First-principles data

r2SCAN run on ThTc3B2 (21-31) [P6/mmm, hexagonal] finished: surface formation energy = 2.14 J m⁻²
r2SCAN run on Hf13Mo3N16 [Pm-3m, cubic] finished: average volume per atom = 11.4 Å^3/atom
the study of adsorption in HSE06 (starting from r2SCAN's structures) run on V6Rh27Cd17Zn12Ge (001) [Fmm2, orthorhombic] finished: H adsorption energy (HSE06) = -0.10 eV
r2SCAN+rVV10 run on K2Nd18Te21 [C2/m, monoclinic] (remark: 4f moments left out) finished: net magnetization = 0.00 μ_B/atom
G0W0@r2SCAN run on InClF2 [P3221, trigonal] finished: calculated G0W0 band gap = 5.61 eV
r2SCAN run on Mg5Sn2Se3I8 [P-3m1] finished: clamped-ion permittivity ε∞ computed with the r2SCAN functional = 6.22
r2SCAN run on PbCd7Cl12F6 [P312] finished: average volume per atom = 22.6 Å^3/atom
r2SCAN run on IrCu3H [Imma] finished: net magnetization = 0.00 μ_B/atom
r2SCAN run on Ti2ZnAl [P4/mmm], slab: large finished: r2SCAN adsorption energy of Cl relative to that of OH = -0.53 eV
r2SCAN run on Zr5Si2C2N6 [R-3m] finished: average volume per atom = 11.6 Å^3/atom
the study of a defect (r2SCAN+rVV10, against HSE06's band edges) run on HgBe2Te3 [Imm2], interstitial H finished: defect formation energy E_f (EF at midgap, most favorable chemical potentials) = 1.58 eV
r2SCAN+rVV10 run on LiNdS2 [R-3m, rhombohedral] finished: mass per unit volume = 4.09 g/cm3, E_compound − E_competing phases = 29 meV atom⁻¹
r2SCAN+rVV10 run on Ca4Th3Sn2As8 [R-3m] finished: mass per unit volume = 6.17 g/cm3, E_compound − E_competing phases = 0 meV atom⁻¹, atomisation energy per atom = 4.80 eV/atom, density of states at the Fermi energy = 0.09 per eV per atom
PBEsol run on TiSiAs (001) [P4/nmm, tetragonal] finished: WF = 4.80 eV
r2SCAN run on TiAl3-type TaPd3 finished: rigidity modulus = 93 GPa, Young's modulus (Y) = 245 GPa
r2SCAN run on Ca2LaMg2Si2O8(AsO4) [I41/acd, tetragonal] finished: rigidity modulus = 73 GPa, Young's modulus (Y) = 185 GPa
RPBE run on YB6 [Pm-3m], (111) surface finished: adsorption energy of atomic nitrogen at the GGA-RPBE level = -0.26 eV
r2SCAN run on BeSiAs2 (100) [P21, monoclinic] finished: surface formation energy = 0.89 J m⁻²
r2SCAN run on SrCuRhS3 [P-31m, trigonal] finished: net magnetization = 0.00 μ_B/atom
r2SCAN run on cubic Zn3N2 finished: E_form = -0.03 eV/atom [experiment: formation enthalpy = -43.5 kJ/mol, or -0.0902 eV per atom (by oxide melt drop solution calorimetry)]
PBEsol run on Ba9Pd6O2 (0001) [R-3, rhombohedral] finished: surface formation energy = 0.47 J m⁻²
PBEsol run on NiP3 [Im-3, cubic], compare: mixture finished: V_PBEsol = 14.47 Å^3/atom, formation energy calculated with the PBEsol functional = -0.409 eV/atom [experiment: volume = 14.92 Å³/atom (diffraction), formation enthalpy = -157.8 kJ/mol (298 K, relative to white phosphorus)]
r2SCAN run on Ti7C6N [Immm, orthorhombic] finished: net magnetization = 0.00 μ_B/atom
r2SCAN run on double perovskite NaLa2TaO6 finished: B0 = 109 GPa